Calculated properties

[HLE16] tetragonal Y2VPO8 (space group No. 119): electron effective mass = 2.60 mₑ
[MS1] rhombohedral NaGeP (space group No. 160): hole effective mass (harmonic mean over directions) = 0.492 mₑ
[vdW-DF] CaGa4 (space group I4/mmm), on the lattice of BaGa4: density of states within about 0.2 eV of the Fermi energy = 0.391 states/eV per atom
[PBEsol] cubic Pt-Pd-Au compound PtPd6Au (space group No. 225): formation energy from the elements = -0.03 eV atom⁻¹
[PBEsol] TiAl5 (space group C2/m), on the lattice of NiAl5: density of states within about 0.2 eV of the Fermi energy = 0.705 states/eV per atom
[r2SCAN+D3(BJ)-ATM] LaYBiSe (space group Cm): density of states within about 0.4 eV of the Fermi energy = 0.431 states/eV per atom
[PET-OMat-S (machine-learned potential)] tetragonal Ag-Ni-Sn compound AgNi2Sn (space group No. 123): bulk modulus K = 131 GPa
[rev-vdW-DF2] tetragonal Hf-Ti-Ru compound HfTi2Ru (space group No. 123): formation energy from the elements = -0.38 eV atom⁻¹
[r2SCAN] tetragonal ordered Sn0.3Si0.7 (space group No. 119): cell length a = 4.060 Å, cell length c = 29.15 Å, crystal density = 3.821 g cm⁻³, mean distance to the closest neighbouring atom = 2.471 Å, shortest Sn–neighbor distance in the first coordination shell = 2.561 Å, longest Sn–X distance (X = first-shell neighbor) = 2.740 Å
[PBEsol] tetragonal barium thioaluminate (space group No. 97): bulk modulus K = 36 GPa
[PET-MAD-S 1.6 (machine-learned potential)] hexagonal TaRuGe (tantalum ruthenium germanide) (space group No. 187): lowest zone-centre optic mode frequency (negative when imaginary) = 36.73 cm⁻¹
[r2SCAN] orthorhombic ZrNi2Si2 (zirconium nickel silicide) (space group No. 69): mean atomic volume = 13.6 Å³/atom [experiment: ZrNi2Si2 (I4/mmm): volume = 13.61 Å³/atom (diffraction)]
[SevenNet-l3i5 (machine-learned potential)] trigonal CaMn2As2 (calcium manganese arsenide) (space group No. 164), ε_biax = +2% in the (0001) plane (remark: not the ground state): lowest zone-centre optic mode frequency (negative when imaginary) = 89.60 cm⁻¹
[LDA] monoclinic Zr2TiS3H3Br3 (space group No. 8): enthalpy of mixing ΔH_mix from the R3m end members ZrSHBr and TiSHBr = 12.41 meV per atom, hole effective mass (harmonic mean over directions) = 1.323 mₑ
[HSE06] ZrZn5 (space group P2/m): density of states within about 0.4 eV of the Fermi energy = 0.323 states/eV per atom, largest normal-mode wavenumber at the simulation cell's Brillouin-zone center = 224.2 cm⁻¹
[SevenNet-0 (machine-learned potential)] cubic Sc-Ti-W compound ScTiW4 (space group No. 216): longitudinal sound speed in the polycrystalline material = 4.573 km/s, transverse sound velocity vt of the polycrystalline aggregate = 1.922 km/s, Debye temperature from elastic wave velocities = 246.4 K
[PBEsol] triclinic Ag2Hg2Sc2TeS5 (space group No. 1) (remark: doubtful): mean clamped-ion dielectric constant = 8.665, long-wavelength index of refraction (isotropic average) = 2.944
[LDA] orthorhombic Cr-Ni compound Cr4Ni (space group No. 69): density of states within about 0.4 eV of the Fermi energy = 0.924 states/eV per atom
[HSE06] orthorhombic Ta-Al compound Ta3Al5 (space group No. 42): density of states within about 0.2 eV of the Fermi energy = 0.438 states/eV per atom
[SCAN] trigonal lithium hexafluorotitanate (space group No. 162): formation energy from the elements = -3.53 eV atom⁻¹
[PBEsol] monoclinic Ba6Se3TeS2 (space group No. 12): mean clamped-ion dielectric constant = 5.499, long-wavelength index of refraction (isotropic average) = 2.345
[r2SCAN] tetragonal SrCuIn2Ge (strontium copper indium germanide) (space group No. 107), in the SrAuIn2Ge lattice: theoretical band gap = 0.00 eV
[HSE06+D3(BJ)] monoclinic ZrSn3Se8 (zirconium tin selenide) (space group No. 10): mean atomic volume = 24.5 Å³/atom
[r2SCAN] zincblende beryllium telluride, -0.75% [001] uniaxial strain: total energy per atom referenced to zero strain = 0.321 meV per atom, stress along the uniaxial loading direction (positive for tension) = -0.592 GPa